Simulation summary

GGA-PBEsol gives a Cd-on-Li substitution (Cd_Li) in alpha-LiAlO₂ (1 out of 16) a net spin moment of the cell of 0.926 μB and a largest spin moment on one atom of 0.190 μB.

PET-OMat-S (machine-learned potential) predicts that CsSnI₂Br perovskite (P4/mmm) (remark: doubtful: the cell and its end members may not have kept one structure) has an energy of mixing from CsSnI3 and CsSnBr3 in the Pm-3m structure of 3.095 meV/atom.

HSE06 gives an atomically thin sheet of alpha-GeSe (2-layer) an ionization energy of 4.82 eV. In experiments on GeSe (orthorhombic layered, Pnma), the ionisation energy is 5.48 eV (XPS).

PBE+D3(BJ) predicts that an I-on-S substitution (I_S) in Mo₂SSe₃ (P3m1) (1 out of 4) has a lattice constant a of 3.262 Å, a lattice constant c of 12.81 Å, a mean distance from the doped site to its 3 nearest neighbours of 2.759 Å and a change in volume per atom of 3.106 %.

GGA-PBEsol gives the (100) surface of Ti2GeSi3 (C2) (4.2 Å film) a surface energy of 1.75 J/m².

r²SCAN gives Si substituting for I in LiIO3 (P3) (1 in 6) a lattice constant a of 5.368 Å, a lattice constant c of 5.121 Å, a mean distance from the doped site to its 3 nearest neighbours of 1.571 Å and a change in volume per atom of -2.904 %.

LDA predicts that a neutral O-site vacancy (V_O) (2-fold site) in a sheet of MgH₄ZnO₄ (simulation box of 20 atoms) (remark: doubtful) has an electron affinity of 1.29 eV.

r²SCAN predicts that a neutral Al-on-In antisite (site 1 of 3) in InAlSb2 (P3m1) (36-atom cell, from the pure elements) (remark: doubtful: it includes the strain energy of another functional's geometry) has a formation energy of -0.14 eV.

GGA-PBEsol gives a (110)-oriented intermetallic LiRuIn₂ surface (Fm-3m) (4.5 Å thin film) a mean distance to the nearest neighbour of 2.711 Å, a distance between the film's outermost nuclei of 2.616 Å and a shortest distance between two atoms of 2.650 Å.

GGA-PBE gives a neutral H interstitial in WO3 (Cmcm) (32-atom cell) a net spin moment of the cell of 1 μB and a largest spin moment on one atom of 0.810 μB.

GGA-PBEsol gives Lu substituting for Zr in ZrMoS4 (Pmmn) (1 in 4) (remark: doubtful: it includes the strain energy of another functional's geometry) a substitution energy of 0.84 eV.

GGA-PBEsol gives YPtZn (I4mm) a formation energy of -0.75 eV per atom.

GGA-PBE predicts that a neutral P-site vacancy (V_P) in cubic AlP (simulation box of 54 atoms) (remark: doubtful: the moment doesn't fit the electron count, so bands are partly filled on this k-mesh) has a net spin moment of the cell of 0.747 μB and a largest spin moment on one atom of 0.031 μB.

GGA-PBE gives a (11-20)-oriented ferroelectric LiNbO₃ surface (7.7 Å thin film) (remark: doubtful: it includes the strain energy of another functional's geometry) a surface energy of 1.03 J/m².

GGA-PBEsol predicts that the (10-10) surface of ZrSiC2 (P63mc) (11.5 Å film) has a surface energy of 1.16 J/m².

r²SCAN gives an atomically thin sheet of Sn₃TeSe₅ a lattice constant a of 6.727 Å, a lattice constant b of 11.66 Å, a mean distance to the nearest neighbour of 2.736 Å, a height between the outermost atoms of 3.372 Å and a mean distance from Te to its 3 nearest neighbours of 2.910 Å.

LDA predicts that neutral antisite Zn on the In sublattice (Zn_In) (5-fold site) in cadmium zinc indium oxide (CdZn₂In₂O₆) (R3m) (simulation box of 44 atoms) (remark: doubtful: a missing or small moment may come from starting with too little spin, or none) has a net spin moment of the cell of 0.000 μB and a largest spin moment on one atom of 0.000 μB.

r²SCAN predicts that intermetallic Y₄InCu₃ (Im-3m) has a formation energy of -0.29 eV per atom.

GGA-PBE gives In3Al3AsP2Bi3 (Cm) a mean distance from As to its 4 nearest neighbours of 2.664 Å and a mean distance from P to its 4 nearest neighbours of 2.581 Å.

LDA gives the (110) surface of zinc-blende InSb (F-43m) (11.4 Å film) an electron affinity of 4.19 eV. Experiment gives the (110) surface of InSb (F-43m) an electron affinity of 4.59 eV (single crystal, (110) face, photoelectric threshold minus gap).

GGA-PBEsol gives a Ge-on-Si substitution (Ge_Si) in platinum silicide (Pt₂Si) (I4/mmm) (1 out of 8) a density of states within about 0.4 eV of the Fermi level of 0.267 states/eV per atom.

PBE+D3(BJ) predicts that a sheet of TiIrBr6 (C2) (1 layer) has an electron affinity of 4.71 eV.

non-SCC DFTB+LJ (tight binding) predicts that the (10-11) surface of C (R-3) (13.4 Å film, hydrogen-capped) has a calculated band gap of 6.53 eV. Experiment gives bulk C (diamond, Fd-3m) a band gap of 5.3 eV (298 K).

GGA-PBE gives a (100) slab of intermetallic GaSn (≈11 Å thick, Sn → Pb substitution at the outermost Sn sites) a mean distance to the nearest neighbour of 3.051 Å, a height between the outermost atoms of 9.606 Å and a distance from a replaced site to the nearest atom of the rest of the film of 3.070 Å.